formula  space group  case  expt.  functional  remark  atomic volume [Å^3/atom]
Co2Ir2GeSi3  Pm, monoclinic  -  -  SevenNet-l3i5 (machine-learned potential)  -  13
CdSO3  P21/m  -  -  r²SCAN  -  13
IrSi2  Fm-3m, cubic  [001] axis strained uniaxially by +1.2%  -  GGA-PBEsol  -  15
Fe7CoNi6  P4/mmm  -1.2% uniaxial strain along [001]  -  MACE-MPA-0 (machine-learned potential)  -  11
Na2H2OSe  Pm, monoclinic  at 4 GPa  -  PET-MAD-S 1.6 (machine-learned potential)  doubtful: it relaxed to a cell whose proportions differ from the given one's by over 8%  14
Sn4S3Se  Cmmm, orthorhombic  -  -  GGA-PBEsol  -  24
CdMnTe2  Pmmm, orthorhombic  -  -  PW91  -  27
MoN  P63/mmc, hexagonal  -  MoN (P63mc): volume 10.01 Å³/atom (diffraction)  PBE+rVV10L  -  10
L10 FeNi  -  +1% equibiaxial strain in (001)  unstrained FeNi (P4/mmm): volume 11.49 Å³/atom (diffraction)  EAM (force field)  -  10
Sr2TiSnO6  Fm-3m, cubic  [110] axis strained uniaxially by -0.8%  -  rigid-ion Morse (force field)  -  13
Mn6SnGe  P4/mmm, tetragonal  [100] axis strained uniaxially by +0.5%  -  GGA-PBE  not the ground state  13
Ti4InAlO2  P-6m2, hexagonal  -0.8% equibiaxial strain in (10-10)  -  CHGNet 0.3.0 (machine-learned potential)  -  14
Ba2LaSbO6  C2/m, monoclinic  -  -  GGA-PBEsol  -  16
GaSb  P63/mmc, hexagonal  -  -  PET-OMat-S (machine-learned potential)  -  24
CdCl2  R-3m, rhombohedral  -  volume 24.94 Å³/atom (diffraction)  LDA  -  23
Pt3PdGeSi3  Pm, monoclinic  at 16 GPa  -  GGA-PBEsol  -  14